V2OF5 (space group C2); DFT-PBEsol; mean atomic volume 13 Å³/atom
RhCoCl6 (space group R-3), at 12 GPa; DFT-r2SCAN; mean atomic volume 16 Å³/atom
RhAgK2Cl6 (space group Fm-3m); DFT-PBEsol; mean atomic volume 24 Å³/atom
MnGeSe3 (space group Cmcm); DFT-PBEsol; mean atomic volume 20 Å³/atom
Mn2HgMgTe4 (space group R3m); HSE12s (remark: not the ground state); mean atomic volume 34 Å³/atom
Mn4CrNb5 (space group P4/mmm); DFT-PBEsol; mean atomic volume 14 Å³/atom
C8H10N2 (space group P21/c), at 4 GPa; r2SCAN+D3(BJ); mean atomic volume 7 Å³/atom [measured: C8H10N2 (P21/c) at ambient pressure: volume = 9.35 Å³/atom (295 K, diffraction)]
C28H16S2 (space group P2_1/c), at 3 GPa; rVV10; mean atomic volume 9 Å³/atom [measured: C28H16S2 (P21/c) at ambient pressure: volume = 10.14 Å³/atom (113 K, diffraction)]
Cs2Rb2HgSb2 (space group R-3m), -1% biaxial strain in the (0001) plane; PET-MAD-S 1.6 (machine-learned potential); mean atomic volume 52 Å³/atom
Ni2GaSnAl (space group P21/m); DFT-r2SCAN; mean atomic volume 15 Å³/atom
In3P2Sb (space group I4/mmm), at 2 GPa; HISS; mean atomic volume 22 Å³/atom
Fe2Al2BaO7 (space group P6_3/m), at 4.5 GPa; MACE-MPA-0 (machine-learned potential); mean atomic volume 13 Å³/atom
WAs (space group I41md); DFT-r2SCAN; mean atomic volume 16 Å³/atom
In7GaSb5As3 (space group P3m1), at 2 GPa; DFT-PBEsol; mean atomic volume 30 Å³/atom
TeO2 (space group Ima2); r2SCAN+D3(BJ); mean atomic volume 16 Å³/atom [measured: TeO2 (P41212): volume = 14.66 Å³/atom (diffraction)]
ZrPt3Ge2Si2 (space group Pm); SG4; mean atomic volume 17 Å³/atom